First-principles data

[Stillinger-Weber (force field)] Hg5S4Te (space group I-4m2) (remark: without LO-TO splitting): highest Γ-point phonon frequency = 345 cm^-1
[PBE+D3(BJ)] 2H-SnS2 (space group P-3m1), -0.5% uniaxial strain along [1-100] (remark: without LO-TO splitting): highest Γ-point phonon frequency = 336 cm^-1; vs measured: unstrained SnS2 (P-3m1): highest zone-centre phonon 339 cm⁻¹ (single crystal, room-temperature far-infrared reflectivity)